Computed values

formula, space group, system, functional, remark, calculated electronic band gap [eV], measured
Na₃GaI₄, "I4/mmm, No. 139", "(100) face, 16.0-Å-thick slab", HSE12, -, 3.28, -
K2NiF4-type Ca₂SiO₄, -, "(001) face, 17.4-Å-thick slab", HISS, -, 4.73, -
Ca₂MgSe₃, "Immm, No. 71", "(100) face, 4.0-Å-thick slab", HISS, -, 3.41, -
Lu₂MoO₆, "I4̄2m, No. 121", "(101) face, 7.7-Å-thick slab", WC, -, 3.41, -
InNbO₃, "R3̄, No. 148", -, GW (G0W0 from r²SCAN), -, 1.71, -
Sn2BiSbSe6, R3, -, PBEsol+D3(BJ), "doubtful: the k-points may have missed a band edge, or a crossing of bands", 0.49, -
CsGaCl3, P-1, "(010) surface, 19.9 Å film", PBEsol+D3(BJ), -, 3.78, -
Sc₅S₂, "C2/c, No. 15", -, r2SCAN, -, 0.00, -
Au₂SnSb, "R3m, No. 160", "(112̄0) face, 10.3-Å-thick slab", HISS+SOC, -, 0.00, -
YCuPb, "P6₃mc, No. 186", -, HSE06, -, 0.00, -
Fe₃Pt, "R3̄m, No. 166", "(0001) face, 5.2-Å-thick slab", r2SCAN, -, 0.00, -
CdCuSi₂P₄, "I4̄, No. 82", -, r²SCAN+D3(BJ), -, 0.00, -
GaAlAsSb, "Pmm2, No. 25", "(010) face, 18.8-Å-thick slab", HISS, -, 1.34, -
Cu₈Sb, "I4/mmm, No. 139", "(110) face, 11.0-Å-thick slab", HSE06, -, 0.00, -
half-Heusler NbCoGe, -, "(110) face, 18.0-Å-thick slab", HSE06, -, 0.35, -
Sc₄Ru₃Si, "P4/mmm, No. 123", "(110) face, 6.9-Å-thick slab", SG4, -, 0.00, -
AlB₃N₂P₂, "Cm, No. 8", "two-dimensional structure, thickness 1 layer", HSE12, -, 3.03, -
Cu₂HgSiS₂Se₂, "Fmm2, No. 42", "(110) face, 11.1-Å-thick slab", PBEsol, -, 0.18, -
La₂Pd₂Cu, "Immm, No. 71", "(100) face, 9.1-Å-thick slab", HISS+SOC, -, 0.00, -
La4N2SSe2, C2/m, "(010) surface, 6.0 Å film", r2SCAN, -, 0.35, -
NiAuSnSb, -, "(112̄0) thin film, film thickness ~10 Å, plane indexed on the ordered lattice", HSEsol, -, 0.00, -
RuPt₃, "P4/mmm, No. 123", "(110) face, 5.8-Å-thick slab", HSE06, -, 0.00, -
Cu₄C₄N₄SeS₃, "R3m, No. 160", -, evGW@r²SCAN, -, 3.61, -
CsKS, "P4/nmm, No. 129", "(100) face, 10.1-Å-thick slab", MVS, -, 2.67, -
BaRhTeO₆, -, "(112̄0) thin film, ≈8-Å-thick layer with the outermost O substituted by S, indices in the ordered crystal's lattice basis", HSE06, -, 0.00, -
Cs₂MgZnAg₂S₄, "C222, No. 21", -, DD-RSH-CAM, -, 4.00, -
WPt₅Zn₄, "P4/mmm, No. 123", "(101) face, 11.0-Å-thick slab", HSE06, -, 0.00, -
HfNiSi₃, "Cmmm, No. 65", "(100) face, 7.7-Å-thick slab", HSE06, -, 0.00, -
VW₂Si₆, "I4/mmm, No. 139", "(110) face, 9.0-Å-thick slab", vdW-DF3-opt1, -, 0.00, -
NbRh₂Zn, "I4/mmm, No. 139", -, r2SCAN, -, 0.00, -
Cu2GeS3, Imm2, "(100) surface, 5.6 Å film", HSE06, -, 0.64, bulk Cu2GeS3 (Cc): band gap 1.59 eV (exciton photoluminescence)
MgCd₃SeTe₃, "P3m1, No. 156", -, HISS, -, 1.72, -